First-principles data

PBEsol+D3 run on ordered MgBr0.5Cl1.5 in C2/m, No. 12, two-dimensional structure, 2 layers finished: EA = 2.50 eV
HSE06@PBE run on LuF3 in P-3m1, (10-10) surface, 13.2 Å film finished: EA = 1.55 eV
r2SCAN+rVV10 run on InTaS2Se2 in Pm, sheet, 2 layers (remark: doubtful) finished: EA = 5.65 eV
vdW-DF-cx run on wurtzite InP in P63mc, (11-20) surface, 10.4 Å film finished: EA = 4.14 eV [observed: InP (F-43m): electron affinity = 4.4 eV (300 K)]
DFT (r2SCAN) run on Zn2SiO4 in Pbam, (010) surface, 14.0 Å film finished: EA = 3.19 eV
HSE06@PBE run on orthorhombic GeS in Pnma, sheet, 1 layer finished: EA = 3.03 eV [observed: GeS (Pnma): electron affinity = 4.11 eV (photoemission ionisation energy minus band gap)]
vdW-DF2 run on InSbTe3 in R3m, sheet, 1 layer (remark: doubtful) finished: EA = 5.09 eV
DFT-PBE run on ordered GeS0.5Te0.5 (010) in Cm, No. 8, 8.1 Å film finished: EA = 4.00 eV